Calculated properties

Compound  Space group  System  Functional  Remark  Result  experiment
TiFeO3  R3c, No. 161  +0.8% uniaxial strain along [0001]  PET-OMat-S (machine-learned potential)  -  volume 11 Å³ per atom  unstrained TiFeO3 (R-3): volume = 10.53 Å³/atom (diffraction)
cobalt mononitride  F-43m, No. 216  -3.6% uniaxial strain along [111]  r2SCAN  -  density of states within about 0.2 eV of the Fermi level 0.702 states/eV per atom; mean Fermi velocity 4.994 10⁵ m/s; energy relative to the unstrained cell 6.985 meV/atom; uniaxial stress, positive in tension -6.774 GPa  -
InAlP2  P3m1, No. 156  +2% uniaxial strain along [1-100]  HSE06@PBE  -  calculated smallest direct gap 2.012 eV  Al0.5In0.5P (alloy, F-43m): smallest direct gap = 2.61 eV (film, 6e+17 carriers per cm³, p-type cladding layer in laser structure, photoreflectance)
TlPbClI2  P4/mmm, No. 123  at 1.5 GPa  PBEsol  -  change in volume -6.043 %  -
AgHgClBr  P3m1, No. 156  -  PBEsol  -  formation energy -0.2 eV per atom  -
Ca6SnO8  Fm-3m, No. 225  -  PBE  -  electron effective mass 0.42 electron masses  -
LiNbO3-type magnesium titanium trioxide  -  -  MACE-MPA-0 (machine-learned potential)  -  formation energy -3.1 eV per atom  MgTiO3 (geikielite, rhombohedral, R-3): formation enthalpy = -1573 kJ/mol (298 K)
GaAlO3  Cm, No. 8  +2% biaxial strain in the (100) plane  PBEsol  -  volume 10 Å³ per atom  -
Hf2W2C3  R-3m, No. 166  -  PBEsol  -  calculated band gap 0.0 eV  -
ZrTiTe4  P-3m1  -  PBE  doubtful: it includes the strain energy of another functional's geometry  formation energy -0.8 eV per atom  -
fcc nickel  -  no spin  PBE  -  volume 11 Å³ per atom  Ni (Fm-3m): volume = 10.94 Å³/atom (293 K, diffraction)
GeSiN2O  Cc, No. 9  at 6 GPa  PBE  -  volume 12 Å³ per atom  -